Calculated properties

Stillinger-Weber (force field) predicts that Zn2STe [P3m1] (-2.25% biaxial strain in the (11-20) plane, other dimensions held) has a minimum optical phonon frequency ω_min at the Γ point (imaginary modes negative) of 84.19 cm-1.

r2SCAN meta-GGA predicts that the tantalum niobium phosphide TaNb3P4 [C2/m] has a V/N of 16.3 Å³ per atom.

PW91 predicts that LiLaAg2 [P4/mmm] (+1.6% uniaxial strain along [110]) has a theoretical bandgap of 0.00 eV.

DFT-LDA predicts that Ga3PAsSb [P3m1] has a heat of formation of -0.23 eV per atom.

DFT (PBEsol) gives Chevrel-phase Mo6BaS8 (+0.8% (0001) biaxial strain) a theoretical bandgap of 0.00 eV.

rev-vdW-DF2 predicts that intermetallic CoCu [C2/m] has a theoretical bandgap of 0.00 eV.

DFT (PBEsol) predicts that Re2SSe2Te [P-3m1] has a total magnetic moment per atom of 0.05 μ_B/atom.

DFT (PBE) predicts that the scandium aluminum nitride Sc5Al3N8 [P2/m] (Pm chemical order, 54% hetero-pairs) has a V/N of 10.6 Å³ per atom.

Measurements on Ca2SiO4 (gamma (olivine type), Pnma) find a = 5.076, b = 11.214, c = 6.758 Å (ceramic, powder XRD, on the paper's own axes). Measurements on unstrained Ca2SiO4 (γ, Pnma) find a density of 2.96 g/cm³ (powder, X-ray diffraction). DFT (PBEsol) gives gamma-dicalcium silicate (+2% (100) biaxial strain) a unit-cell edge length a of 10.97 Å, a unit cell dimension b of 6.862 Å, a c-axis lattice parameter of 5.173 Å, a ρ of 2.939 g/cm3, an average nearest-neighbor distance of 1.837 Å and a shortest Si–neighbor distance in the first coordination shell of 1.645 Å.

PBE+U gives Rb2CoAs2O7 [P-421m] a heat of formation of -1.88 eV per atom.

DFT (PBEsol) predicts that Cs2TeI6 [Fm-3m] has a heat of formation of -1.06 eV per atom.

PET-OMat-S (machine-learned potential) gives CdTiN2 [R-3m] a V/N of 11.6 Å³ per atom.

EAM (force field) predicts that Ti3Cu2Al2 [I4mm] has a bulk modulus K of 75 GPa.

DFT (PBEsol) predicts that InNbO2S2 [P21] has a minimum optical phonon frequency ω_min at the Γ point (imaginary modes negative) of 66.61 cm-1, an average electronic part of the relative permittivity of 9.277 and a n_∞ (orientational average) of 3.046.

optB88-vdW gives a 2D sheet of hafnium zirconium tin selenide HfZrSn2Se8 (uniaxial strain ε_xx = -1.2%, x ∥ shortest lattice vector) a uniaxial stress as force per unit width (positive for tension) of -0.768 N/m.

DFT (PBEsol) gives AlInPAs [Pmm2] ([100]–[001] shear strain: +3%) (remark: doubtful) an electron band mass of 0.10 m₀.

GFN1-xTB (tight binding) predicts that MoW3S4Se4 [Cm] (+1.6% (100) biaxial strain) has a harmonic mean of the directional hole effective masses of 0.681 m₀, a strain energy of 5.719 meV atom⁻¹ and an average of the two in-plane principal stresses (tension taken as positive) of 3.104 GPa.

rev-vdW-DF2 predicts that Cd2Sc2InGaO8 [C2/m] (-3% biaxial strain in the (010) plane, other dimensions held) has an electron band mass of 0.26 m₀.

r2SCAN meta-GGA gives intermetallic TiMoCo4 [R-3m] (remark: doubtful) a V/N of 12.4 Å³ per atom.

GW (G0W0 from PBE) gives aluminum monoselenide [C2/m] a theoretical bandgap of 2.26 eV.

When AlN (P63mc) is measured, the shear modulus is 127 GPa (ceramic, hot pressed, 1% porosity), the Young's modulus is 340 GPa (ceramic, 98% AlN), the Poisson's ratio is 0.24 (ceramic) and the longitudinal speed of sound is 10.79 km/s (ceramic, average over several tests, plate impact tests). When AlN (wurtzite, P63mc) is measured, the transverse speed of sound is 6333 m/s. MACE-MPA-0 (machine-learned potential) gives layered hexagonal aluminum nitride (initial space group P63/mmc) a modulus of rigidity (Hill average) of 124.5 GPa, an aggregate Young's modulus Y (VRH) of 314.9 GPa, a total energy per atom referenced to the zinc-blende (B3) structure of 109.7 meV atom⁻¹, a ν_H of 0.265, a longitudinal wave velocity of the polycrystalline aggregate of 10.63 km s⁻¹ and a v_t (polycrystal) of 6.013 km s⁻¹.

r²SCAN+rVV10 predicts that a 2D sheet of molybdenum ditelluride has an ionization energy of 5.08 eV.

LAK predicts that the tantalum vanadium titanium silicide Ta2VTiSi4 [Pmm2] (remark: doubtful: it includes the strain energy of another functional's geometry) has a heat of formation of -0.25 eV per atom.

DFT (PBEsol) gives intermetallic Ni2InBi [Immm] (remark: doubtful; without LO-TO splitting) a top zone-centre optical mode of 139 cm-1.